PtSnS2Se2 in P-3m1 (+1% biaxial strain parallel to (0001)) was studied in r2SCAN+D3(BJ), where its computed energy gap equals 0.32 eV. MgLu2GeO6 in R3 (+2.4% biaxial strain in the (0001) plane, other dimensions held) was studied in r2SCAN meta-GGA, where its average nearest-neighbor distance equals 2.002 angstrom, its minimum first-shell distance around O equals 1.904 angstrom and its largest O–ligand distance in the first coordination shell equals 2.310 angstrom. MoFeCoSi in F-43m was studied in WC, where its magnetic moment per atom equals 0.65 μB per atom. Within HSE06 hybrid DFT, AgRbSe in P63/mmc (in the unit cell of KAgSe) is found to have a computed minimum vertical band gap of 1.227 eV. Within optB86b-vdW, In2Ga3P3Bi2 in R3m (remark: doubtful: it includes the strain energy of another functional's geometry) is found to have a formation energy of -0.05 eV per atom. BeHg2TeSe2 in Cmc21 was studied in optPBE-vdW, where its mean atomic volume equals 27.8 Å³ per atom. NiW2 in I4/mcm was studied in optB86b-vdW, where its near-Fermi-level density of states (DOS, window half-width ≈ 0.4 eV) equals 0.944 states/eV per atom. Ti2SiC in R3m was studied in r2SCAN meta-GGA, where its formation energy equals -0.85 eV per atom. Measurements on unstrained Ba (Im-3m) find a band gap of 0 eV (a metal, no gap). Ba in Im-3m (+3% biaxial strain in the (001) plane, other dimensions held) was studied in r2SCAN+D3(BJ)-ATM, where its computed energy gap equals 0.00 eV. Within DFT-LDA, Sn2Cd2As3Sb in C2 is found to have a formation energy of -0.06 eV per atom. In3Cu3Au2AgY3 in Imm2 was studied in r2SCAN meta-GGA, where its average distance from Au to its 8 nearest neighbors equals 2.938 angstrom. Within DFT (PBEsol), Mg2BeHgS4 in R3m is found to have a density of 3.815 g cm⁻³, an average nearest-neighbor distance of 2.329 angstrom, a lattice constant a of 3.880 angstrom, a c of 77.41 angstrom and a mean distance d_avg of the 4 nearest atoms from the Hg site of 2.497 angstrom.